{"compound": "(100)-oriented MnIr3Ga2 surface", "space_group": "#71", "method": "DFT (r2SCAN)", "E_vac − EF [eV]": 5.01}
{"compound": "K4Ta2Se9", "space_group": "#2", "method": "r²SCAN0", "calculated Eg [eV]": 3.17}
{"compound": "Sc4C3", "space_group": "#65", "method": "r²SCAN+rVV10", "compression modulus [GPa]": 119, "experiment": "Sc4C3 (I-43d): bulk modulus 157 GPa"}
{"compound": "AlTcN2", "space_group": "P-4m2", "system": "neutral Al vacancy, Al-rich", "method": "DFT (r2SCAN)", "ΔEf [eV]": 4.40}
{"compound": "Ho2OCl3", "space_group": "#12", "method": "hybrid DFT (HSE06)", "remark": "without spin-orbit coupling", "HSE06 minimum same-k energy spacing from the lowest conduction band to the next near the conduction band minimum (up to 5 eV) [eV]": 0.57}
{"compound": "Rh2Pd2ZnIn3", "space_group": "Pn-3m", "method": "r²SCAN+rVV10", "average volume per atom [Å3/atom]": 15.9}
{"compound": "HgV2O6", "space_group": "C2/m", "method": "r²SCAN+D4", "G [GPa]": 34, "Young's modulus E [GPa]": 88}
{"compound": "(211)-oriented B14As3P11 surface", "space_group": "#5", "method": "r²SCAN+rVV10", "specific surface energy [J m-2]": 2.18}